Calculated properties

monoclinic Si3C2Ge (Pm) by PBE → DOS within ~0.4 eV of E_F 0.126 states/eV per atom
orthorhombic copper sulfate (Pmn2_1) by SevenNet-l3i5 (machine-learned potential) → mean atomic volume 13 Å³ per atom; vs expt.: CuSO4 (Pnma): volume = 11.36 Å³/atom (diffraction)
monoclinic titanium orthosilicate (P2) by PBE → mean atomic volume 17 Å³ per atom
PbSiGe6 (Amm2), -0.8% uniaxial strain along [010] by PBE → strain energy 0.467 meV/atom, uniaxial stress σ (positive in tension) -0.712 GPa
cubic ZrCoSb (F-43m), constrained to the ZrCoBi lattice by PBE → minimum optical phonon frequency ω_min at the Γ point (imaginary modes negative) 178.9 cm^-1
tetragonal TiVC2 (P4/mmm) by PBEsol → mean atomic volume 9 Å³ per atom
chalcopyrite cadmium germanium arsenide by PBE+D3(BJ) → mean atomic volume 25 Å³ per atom
tetragonal TiNbN2 (P4/mmm) by PBE → cell parameter a 3.074 Å, lattice parameter c 4.322 Å, mass per unit volume 6.862 g/cc, average distance from each atom to its closest neighbor 2.161 Å, distance from titanium to the closest atom in its first coordination shell 2.161 Å, d_max from Ti to its first coordination shell 2.174 Å
SnSiO4 (R-3m) by HSE06@PBE → calculated E_g 4.7 eV
trigonal ScBN2 (P3m1) by PET-OMAD-S (machine-learned potential) → minimum optical phonon frequency ω_min at the Γ point (imaginary modes negative) 81.54 cm^-1
tetragonal MnCoAl2 (P4/mmm), +2.4% biaxial strain parallel to (110) by PBEsol → cell parameter a 4.079 Å, lattice parameter c 2.903 Å, mass per unit volume 5.776 g/cc, average distance from each atom to its closest neighbor 2.503 Å, distance from aluminum to the closest atom in its first coordination shell 2.503 Å, d_max from Al to its first coordination shell 2.503 Å
MgCdTe2 (P4/mmm), -0.5% uniaxial strain along [001] by PET-OMAD-S (machine-learned potential) (remark: without LO-TO splitting) → ω_max(Γ) 171 cm^-1
cubic BaTiO3 (Pm-3m), +1.6% biaxial strain in the (001) plane, other dimensions held by r2SCAN → calculated E_g^dir 2.206 eV; vs expt.: unstrained BaTiO3 (Pm-3m): band gap = 3.41 eV (thermal gap from high-temperature equilibrium conductivity (above 600 C), conductivity minimum vs PO2)
trigonal CsKHfF6 (P3m1) by PBEsol → m_e* 0.54 m_0
WN (P63/mmc) by MACE-MPA-0 (machine-learned potential) → mean atomic volume 10 Å³ per atom; vs expt.: WN (P-6m2): volume = 10.23 Å³/atom (diffraction)
In4AlN2As3 (R3m) by PBE → DOS within ~0.2 eV of E_F 0.169 states/eV per atom
tetragonal Zr2Ni (I4/mcm), +2.4% biaxial strain parallel to (001) by LDA → calculated E_g 0.0 eV; vs expt.: unstrained Zr2Ni (I4/mcm): band gap = 0 eV (a metal, no gap)
monoclinic SiGe (Cm) by PBE → avg. NN distance at the Ge site (4 neighbors) 2.440 Å
tetragonal AuBS2 (I-42d) by RPBE → mean atomic volume 17 Å³ per atom
BiSb3Te6, sheet by revPBE → E_vac − E_VBM 4.5 eV
CdZnCl4, sheet by MACE-MPA-0 (machine-learned potential) → minimum optical phonon frequency ω_min at the Γ point (imaginary modes negative) 49.36 cm^-1
ilmenite-type SnMnO3 (R-3) by PBE+U (remark: not the ground state) → net magnetic moment μ 1.0 Bohr magnetons per atom
hexagonal WMo3Se4Te4 (P-6m2), -1% biaxial strain parallel to (0001) by rev-vdW-DF2 → strain energy 2.720 meV/atom, half-trace of the in-plane stress tensor (compression negative) -1.855 GPa
Cu2CdSnO4 (P-3m1), -0.5% biaxial strain in the (10-10) plane by PBEsol → spin polarization around the Fermi energy -34.79 %, largest atomic spin magnetic moment 0.175 μB, strain energy 0.511 meV/atom, half-trace of the in-plane stress tensor (compression negative) -0.970 GPa
hexagonal K3Na3MnO4 (P6_3mc) by r2SCAN → net magnetic moment μ 0.0 Bohr magnetons per atom
rhombohedral K4PBr (R-3m), constrained to the K4PCl lattice by PBEsol → elastic constant C44 6.20 GPa
tetragonal SrTlCr2F11 (I4/m) by PBE+U → mean atomic volume 13 Å³ per atom
tetragonal Co2Ni3Cu3 (P4mm), +2% biaxial strain parallel to (110) by PBEsol (remark: doubtful) → largest atomic spin magnetic moment 1.608 μB, strain energy 4.438 meV/atom
tetragonal Ba2SrCaTi4O12 (I4/mmm), -1% biaxial strain parallel to (110) by PET-OMAD-S (machine-learned potential) → strain energy 2.673 meV/atom, half-trace of the in-plane stress tensor (compression negative) -3.639 GPa
monoclinic PbSn3O4 (Cm) by rev-vdW-DF2 → mean atomic volume 18 Å³ per atom
MnS (R-3m) by PBEsol+U → net magnetic moment μ 0.0 Bohr magnetons per atom
hexagonal Y3CdAlS7 (P6_3), (0001) plane strained biaxially by +1.5%, remaining dimensions unchanged by PBE → m_e* 0.57 m_0